Calculated properties

At the HSEsol level, N_C (site 3 of 5) in SiC in P3m1, #156 (substituted fraction x = 1/20) shows a computed largest energy gap near the Fermi level of 1.943 eV and a computed energy gap between occupied and unoccupied states of 0.000 eV. In the lab, undoped SiC (6H, P63mc) shows a band gap of 3.0 eV (UV-Vis-NIR transmission).

At the DFT-PBEsol level, the (10-10) surface of Al6C3SeS2 in P31m (10.4 Å film) shows an avg. NN distance rNN of 2.016 angstrom, a geometric slab thickness excluding atomic radii of 9.221 angstrom and a min. internuclear distance of 1.835 angstrom.

At the DFT-PBEsol level, a Nb6AsP5(010) slab in Imm2, #44 (5.0 Å thick) shows a γ_surf of 3.09 J/m2.

At the SevenNet-l3i5 (machine-learned potential) level, CsAlS2 in C2/c shows a G_Hill of 6.04 GPa, a Young's modulus (Voigt–Reuss–Hill average) of 15.56 GPa, a highest phonon frequency at q = 0 for the cell used in the calculation of 488.0 cm⁻¹, a VRH Poisson's ratio of 0.287, a longitudinal sound velocity vl (polycrystalline) of 2.670 km s⁻¹ and a vt (polycrystal) of 1.458 km s⁻¹.